compound	symmetry	case	method	remark	result	lab value
HfTiGe2O8	Immm	neutral Hf-on-Ge antisite, 36-atom cell, from the pure elements	SevenNet-l3i5 (machine-learned potential)	-	E_form -5.40 eV	-
orthorhombic Ag1 Bi1 O2 (110) surface	Pmc2_1, orthorhombic	film 10.6 angstroms in thickness	PBE	-	IP 4.31 eV	-
rhombohedral Co1 Ni1	R-3m, rhombohedral	-	r2SCAN	-	density of states N(E) averaged over approximately EF ± 0.4 eV 1.005 states/eV per atom; near-EF spin polarization -75.93 %; maximum atom-resolved spin moment 1.906 μ_B	Co1 Ni1 (alloy, Fm-3m): ordered moment = 1.8 μB (for Co, neutron diffuse scattering)
MnBi2Te4	R-3m	sheet, 1 layer	LDA	-	IP 4.86 eV	-
ScAlPAs	Pmn21	(100) surface, 6.1 Å film	r2SCAN	-	IP 4.87 eV	-
orthorhombic ordered Sn0.5Si0.25Ge0.25O2	Immm, orthorhombic	-	HSE06@PBE	-	calculated bandgap 2.90 eV	-
trigonal Ge1 Mg1 N2	P3m1, trigonal	-	PBE	doubtful: the gap is so narrow that the bands may be inverted	electron effective mass 0.12 m_0	-
orthorhombic ordered Sn0.75Ge0.25O2	Immm, orthorhombic	neutral V_{Sn} defect (site 2 of 2), calculated in a cell of 24 atoms	PBEsol	-	mean outward NN displacement Δr around the defect 0.044 Å; displacement d_max of the most displaced host atom 0.090 Å	-
rhombohedral ordered Hg0.5Zn0.5Se0.5Te0.5 (11-20) surface	R3m, rhombohedral	film 8.6 angstroms in thickness	revPBE	doubtful: it includes the strain energy of another functional's geometry	surface energy per unit area 0.11 J/m^2	-
CrTaO4	Cmmm	(100) surface, 9.7 Å film	PET-OMat-S (machine-learned potential)	-	surface energy per unit area 2.00 J/m^2	-
Ag1 Se1	-	film with its surfaces parallel to the (110) planes, thickness ≈ 10 Å, Te substituted for the outermost Se	r2SCAN+SOC	-	calculated bandgap 0.00 eV	-
awaruite (Ni3Fe)	-	(111) face, film 8.2 angstroms in thickness	WC	doubtful: it includes the strain energy of another functional's geometry	surface energy per unit area 2.61 J/m^2	-
LaBiS3	P3m1	(11-20) surface, 9.2 Å film	PBE	-	surface energy per unit area 0.23 J/m^2	-
rhombohedral ordered ZnS0.5Se0.5	R3m, rhombohedral	neutral S_{Se} defect, pure-element reservoirs, 28-atom supercell	LDA	doubtful: it includes the strain energy of another functional's geometry	E_form -0.62 eV	-
CaCl2-type TiO2	Pnnm	Bi substituting for Ti, under -1.2% of biaxial strain in the (100) plane, 1 in 8	PBEsol	-	length of lattice vector a 4.539 Å; cell length b 4.829 Å; unit cell dimension c 2.907 Å; ⟨d⟩ from the doped site to its 6 NNs 2.152 Å; relative variation of the volume per atom 3.528 %	-
hexagonal Mg2 O8 Pd3	P6_3mc, hexagonal	neutral V_{Mg} defect (6-fold site), calculated in a cell of 26 atoms	LDA	-	net spin magnetic moment per cell 1.991 μ_B; maximum atom-resolved spin moment 0.194 μ_B	-